| formula | symmetry | system | measured | method | remark | result |
|---|---|---|---|---|---|---|
| GeO4Si | No. 4 | -1.5% biaxial strain in the (001) plane | - | rigid-ion Morse (force field) | - | atomic volume 17.3 Å³ per atom |
| CuPt-ordered AsGa2P | No. 160 | - | - | SevenNet-0+D3(BJ) (machine-learned potential) | without LO-TO splitting | ω_max(Γ) 346 cm^-1 |
| HgPSe3 | C2/m | - | - | PBE+D3(BJ) | - | smallest first-neighbour distance of selenium 2.198 angstrom; distance from Se to its farthest first-shell neighbor 2.212 angstrom |
| CSnTi2 MAX phase | No. 194 | +0.8% biaxial strain in the (0001) plane | - | PBEsol | - | min. optical phonon freq. at Γ (imag. as negative) 70.46 cm^-1 |
| BClCu4N2 | No. 123 | - | - | PBEsol | without LO-TO splitting | ω_max(Γ) 1337 cm^-1 |
| Mo5Ni | P-6m2 | - | - | PBEsol | - | theoretical density 10.12 g/cm3; average nearest-neighbour interatomic distance 2.657 angstrom; a-axis lattice constant 2.706 angstrom; unit-cell edge length c 13.93 angstrom; mean distance d_avg of the 12 nearest atoms from the Mo site 2.772 angstrom |
| Ag2NbO6Ta | No. 146 | +1.5% biaxial strain in the (0001) plane | - | HSE06@PBE | - | theoretical direct band gap 3.899 eV |
| Ga8P7Sb | Cm | - | - | PET-OMat-S (machine-learned potential) | - | atomic volume 21.9 Å³ per atom |
| Al2GaIn2P5 | No. 8 | -3% biaxial strain in the (010) plane | - | WC | - | E(ε) − E(0) 19.46 meV atom⁻¹; ⟨σ∥⟩ (tension positive) -4.647 GPa |
| Fe2O6PbSn | No. 146 | - | - | PBEsol | - | atomic volume 11.8 Å³ per atom |
| PtS4Zr | No. 10 | - | - | PET-OMAD-S+D3(BJ) (machine-learned potential) | without LO-TO splitting | ω_max(Γ) 352 cm^-1 |
| Al3GaO6 | No. 155 | - | - | PBEsol | - | theoretical density 4.619 g/cm3; average nearest-neighbour interatomic distance 1.871 angstrom; a-axis lattice constant 4.835 angstrom; unit-cell edge length c 26.28 angstrom |
| BiCs2F6In | No. 225 | - | - | PBE0 | - | theoretical bandgap energy 2.94 eV |
| HfN6Ti3Zr2 | No. 8 | - | - | MACE-MPA-0 (machine-learned potential) | - | G_VRH 132.9 GPa; VRH-averaged elastic modulus E 339.6 GPa; Hill-averaged Poisson ratio 0.277; isotropic aggregate VP 7.584 km s⁻¹; vt (polycrystal) 4.210 km s⁻¹; Debye temperature ΘD from the average sound velocity 630.4 K |
| CNa2SeZn2 | No. 99 | +1.2% uniaxial strain along [001] | - | PET-OMat-S (machine-learned potential) | - | E(ε) − E(0) 0.257 meV atom⁻¹; uniaxial stress (tension positive) 0.321 GPa |
| alpha-tungsten silicide | - | - | volume = 13.48 Å³/atom (diffraction) | PET-OMAD-S (machine-learned potential) | - | atomic volume 13.4 Å³ per atom |
| GeSi | No. 156 | +3.6% uniaxial strain along [11-20], other dimensions held | - | PBE | - | E(ε) − E(0) 12.86 meV atom⁻¹; uniaxial stress (tension positive) 4.943 GPa |
| ZrO2 | P42/nmc | +2% biaxial strain in the (110) plane | - | PBEsol | - | lattice strain Δd/d0 of the (110) planes -0.842 % |
| S4SnW | No. 74 | - | - | r2SCAN | - | density of electronic states g(E) within roughly 0.4 eV on either side of the Fermi level 0.357 states/eV per atom |
| InGaP2 | P3m1 | - | InGaP2 (alloy, F-43m): highest zone-centre phonon = 372 cm⁻¹ (infrared transmission) | PBEsol | without LO-TO splitting | ω_max(Γ) 365 cm^-1 |
| ScZr3 | No. 221 | - | - | r2SCAN | - | mean Fermi speed 3.113 10⁵ m/s |
| In2SSe | - | 2D sheet, -2% biaxial strain in its plane | - | WC | - | theoretical bandgap energy 1.78 eV |
| Al2As3Ga | No. 156 | -1.6% uniaxial strain along [1-100] | - | GW (G0W0 from PBE) | - | theoretical direct band gap 1.948 eV |
| HfZrTi2O8 | Cm | -2% uniaxial strain along [010] | - | PBEsol | - | atomic volume 13.0 Å³ per atom |
| Ga2InN3 | No. 186 | -0.5% biaxial strain in the (0001) plane | - | GLLB-SC | - | theoretical bandgap energy 1.21 eV |
| MoSnTe4 | No. 10 | - | - | rev-vdW-DF2 | - | density of electronic states g(E) within roughly 0.2 eV on either side of the Fermi level 0.663 states/eV per atom |
| clinopyroxene magnesium metagermanate | - | - | - | PBEsol | - | d_min(Mg–any atom) 2.026 angstrom |
| CuPt2FeO4 | C2/m | +3% biaxial strain in the (010) plane | - | PBE | - | a-axis lattice constant 12.64 angstrom; cell length b 2.759 angstrom; unit-cell edge length c 5.399 angstrom; theoretical density 10.26 g/cm3; average nearest-neighbour interatomic distance 1.975 angstrom; smallest first-neighbour distance of iron 1.921 angstrom |
| AlInO3 | No. 161 | +0.5% biaxial strain in the (11-20) plane | - | HSE06@PBE | - | theoretical direct band gap 4.005 eV |
| fcc cobalt metal | - | spins ferromagnetic | Co (close-packed cubic, Fm-3m): saturation moment per atom = 1.7 μB | PW91 | - | total magnetic moment per atom 1.66 Bohr magnetons per atom |
| AuLiO | No. 139 | - | - | PBE | - | Debye temperature ΘD from the average sound velocity 227.0 K |
| Ga3InN4 | No. 6 | - | - | PBE | - | a-axis lattice constant 5.384 angstrom; cell length b 3.301 angstrom; unit-cell edge length c 5.754 angstrom; theoretical density 6.172 g/cm3; average nearest-neighbour interatomic distance 1.986 angstrom; cell angle beta (conventional cell) 90.09 degrees |